DFT results

Sr2Zn2Al [Immm] by DFT (PBEsol) => E_f -0.22 eV per atom
Ti3C [R-3c], at the lattice parameters of Ti3O by DFT (r2SCAN) (remark: without LO-TO splitting) => highest-frequency Γ mode without LO–TO splitting 661 cm^-1
AgZr2Au3 [P4/mmm] by DFT (PBEsol) (remark: doubtful) => intraband plasma energy for polarisation parallel to the c axis 4.581 eV
TaMoB2 [Amm2] by hybrid DFT (HSE06) => near-Fermi-level density of states (DOS, window half-width ≈ 0.2 eV) 0.309 states/eV per atom, average v_F 6.910 10⁵ m/s
Ge2Sn4SiC [Amm2] by hybrid DFT (HSE06) => near-Fermi-level density of states (DOS, window half-width ≈ 0.2 eV) 0.092 states/eV per atom
Fe2Pd4CuPt [Cmmm], at 8 GPa by DFT (PBEsol) => net magnetic moment μ 0.94 μB/atom
ScPdIn5 [P4/mmm] by PET-OMAD-S (machine-learned potential) => E_f -0.39 eV per atom
SrCa2SSe2 [Immm], biaxially strained by -2.4% in the (001) plane by PET-MAD-S 1.6 (machine-learned potential) => lowest zone-center optical phonon frequency (negative if imaginary) 111.9 cm^-1
KNaCu2Br4 [I222] by DFT (PBEsol) => bulk modulus K 12 GPa
Cs2SnCl3Br [I4mm] by hybrid DFT (HSE06) (remark: doubtful: it includes the strain energy of another functional's geometry) => E_f -1.63 eV per atom
ordered Ta0.5Nb0.5 [Fd-3m] by DFT (r2SCAN) => ρ(300 K) 16.7 μΩ·cm; vs experiment: Ta0.5Nb0.5 (alloy, Im-3m): resistivity 16.66 μΩ cm (300 K, drawn wire)
CuInGe [F-43m] by DFT (PBEsol) => elastic stiffness constant C44 3.43 GPa, Voigt-Reuss-Hill Poisson ratio ν_VRH 0.483, isotropic aggregate V_P 3.229 km/s, polycrystalline shear wave velocity 0.578 km/s, Debye temperature from elastic wave velocities 73.00 K
La2AsSe [P4/mmm] by hybrid DFT (HSE06) => lowest zone-center optical phonon frequency (negative if imaginary) 77.45 cm^-1
LiYI4 [C2/m] by PET-MAD-S 1.6+D3(BJ) (machine-learned potential) => lowest zone-center optical phonon frequency (negative if imaginary) 48.03 cm^-1
Sc4As3Se [Cmmm] by DFT (PBEsol) => lowest zone-center optical phonon frequency (negative if imaginary) 104.3 cm^-1
Mg4Au2In [R-3m] by PET-MAD-S 1.6 (machine-learned potential) => bulk modulus K 63 GPa
alpha-SrSiO3 [C2/c], +1.6% biaxial strain parallel to (100), zero out-of-plane strain by rigid-ion Morse (force field) (remark: without LO-TO splitting) => highest-frequency Γ mode without LO–TO splitting 998 cm^-1
CsGeH3 [R3m] by HLE17 => m_h* (harmonic average over directions) 0.540 mₑ
In4Bi [P-3m1], +1.6% uniaxial strain along [1-100] by r2SCAN+SOC => calculated bandgap 0.00 eV
Y4AlGaSi4 [C2/m] by AM05 => cell volume per atom 19.8 Å³ per atom
Ga2AlN2P [Imm2], +1.6% biaxial strain in the (001) plane by DFT (LDA) => calculated direct gap E_g,dir 0.338 eV
MgZnSSe [Cc] by DFT (r2SCAN) => average distance from Mg to its 4 nearest neighbors 2.506 Å, average distance from Zn to its 4 nearest neighbors 2.404 Å
Mg2TeF2 [I4/mmm] by DFT (r2SCAN) => volumetric mass density 4.640 g/cm^3, mean NN distance 2.339 Å, lattice parameter a 3.674 Å, length of lattice vector c 11.36 Å, average nearest-neighbor distance at the 4-coordinate Mg site 2.143 Å
RbLiZnS2 [C2/c] by OFR2 => calculated direct gap E_g,dir 2.992 eV
half-Heusler LiZnP by PET-OMat-S+D3(BJ) (machine-learned potential) => Hill shear modulus 63.09 GPa, polycrystalline Young's modulus (Hill) 147.2 GPa, elastic stiffness constant C11 146.7 GPa, elastic stiffness constant C12 37.21 GPa, elastic stiffness constant C44 69.36 GPa, Voigt-Reuss-Hill Poisson ratio ν_VRH 0.167
YTi2N3 [P-3m1] by HISS => bulk modulus K 265 GPa
stannite Cu2ZnGeSe4 by hybrid DFT (HSE06) => calculated direct gap E_g,dir 0.908 eV; vs experiment: Cu2ZnGeSe4 (I-4): band gap 1.38 eV (powder, diffuse reflectance)
BeZn5S4Se2 [P3m1] by DFT (r2SCAN) => E_f -0.95 eV per atom
CaTi2O4-type MgAl2O4, ε_[100] = +1.5%, uniaxial by DFT (r2SCAN) => lattice parameter a 2.817 Å, lattice parameter b 9.165 Å, length of lattice vector c 9.344 Å, volumetric mass density 3.917 g/cm^3, mean NN distance 1.905 Å, smallest first-neighbour distance of oxygen 1.835 Å; vs experiment: MgAl2O4 (Cmcm): a = 2.798, b = 9.253, c = 9.446 Å (single crystal, single-crystal X-ray diffraction, on the paper's own axes); unstrained MgAl2O4 (spinel, Fd-3m): density 3.6 g/cm³ (296 K)
CaCd2In [Fm-3m] by DFT (PBEsol) => lowest zone-center optical phonon frequency (negative if imaginary) 89.45 cm^-1
HfNI [P4/nmm] by MACE-MPA-0+D3(BJ) (machine-learned potential) => cell volume per atom 21.8 Å³ per atom
CsAgSe [P4/nmm] by hybrid DFT (HSE06) => calculated direct gap E_g,dir 1.643 eV